DFT results

| crystal | symmetry | system | theory | remark | result | measured |
|---|---|---|---|---|---|---|
| CaRuO4 | I41/a | -1% biaxial strain in the (001) plane | r²SCAN+rVV10 | - | largest on-site spin moment 0.905 Bohr magnetons; strain energy 1.555 meV/atom; mean biaxial stress (tension positive) -1.999 GPa | - |
| monoclinic LiLu$_2$RuO$_6$ | P2$_1$/c, #14 | - | HISS | doubtful: differences from other cells or methods may come from unequal k-meshes, smearings or other settings | largest on-site spin moment 1.945 Bohr magnetons | - |
| Au2CrInO4 | C2/m | - | TM | not the ground state | largest on-site spin moment 2.806 Bohr magnetons | - |
| rhombohedral Na$_2$InRhCl$_6$ | R3, #146 | - | PBEsol+SOC | - | largest on-site spin moment 1.604 Bohr magnetons; largest absolute orbital contribution to an atom's magnetic moment 0.280 Bohr magnetons | - |
| cubic Cs$_2$LiMoF$_6$ | Fm$\bar{3}$m, #225 | - | LDA | - | largest on-site spin moment 2.379 Bohr magnetons | - |
| tetragonal Fr$_2$MoOCl$_5$ | I4mm, #107 | - | PBEsol+U | - | largest on-site spin moment 0.960 Bohr magnetons | - |
| CaFeF6 | R-3 | - | PBEsol+SOC | - | largest on-site spin moment 1.728 Bohr magnetons; largest absolute orbital contribution to an atom's magnetic moment 0.201 Bohr magnetons | - |
| monoclinic Mg$_3$VO$_4$ | P2/c, #13 | - | r2SCAN | - | largest on-site spin moment 2.291 Bohr magnetons | - |
| kagome-staircase Ni$_3$V$_2$O$_8$ | - | - | N12 | - | largest on-site spin moment 1.438 Bohr magnetons | ordered moment 2.4 μB (single crystal, for Ni, 0.1 K, single-crystal neutron diffraction) |
| monoclinic CoC$_2$N$_2$S$_2$ | C2/m, #12 | at p = 2 GPa | PBE0 | doubtful: the run may have ended in a false, metastable or unconverged electronic or spin state | largest on-site spin moment 0.908 Bohr magnetons | CoC2N2S2 (C2/m) at ambient pressure: ordered moment 3.02 μB (for Co, 1.5 K, neutron powder diffraction) |
| tetragonal HfV$_2$O$_4$ | I4$_1$/amd, #141 | - | PBEsol | - | largest on-site spin moment 1.736 Bohr magnetons | - |
| Rb2MoOBr5 | I4mm | - | HSE06 | - | largest on-site spin moment 0.483 Bohr magnetons | - |
| CsCuAlF6 | C2 | - | PBEsol+SOC | - | largest on-site spin moment 0.713 Bohr magnetons; largest absolute orbital contribution to an atom's magnetic moment 0.059 Bohr magnetons | - |
| rhombohedral CsNdO$_2$ | R$\bar{3}$m, #166 | at p = 2 GPa | PBEsol | - | largest on-site spin moment 2.875 Bohr magnetons | - |
| monoclinic CaFeOTe | P2$_1$/m, #11 | - | PBE0 | - | largest on-site spin moment 3.531 Bohr magnetons | - |
| trigonal Ba$_3$CaFe$_2$O$_9$ | P$\bar{3}$m1, #164 | - | PBEsol | - | largest on-site spin moment 2.127 Bohr magnetons | - |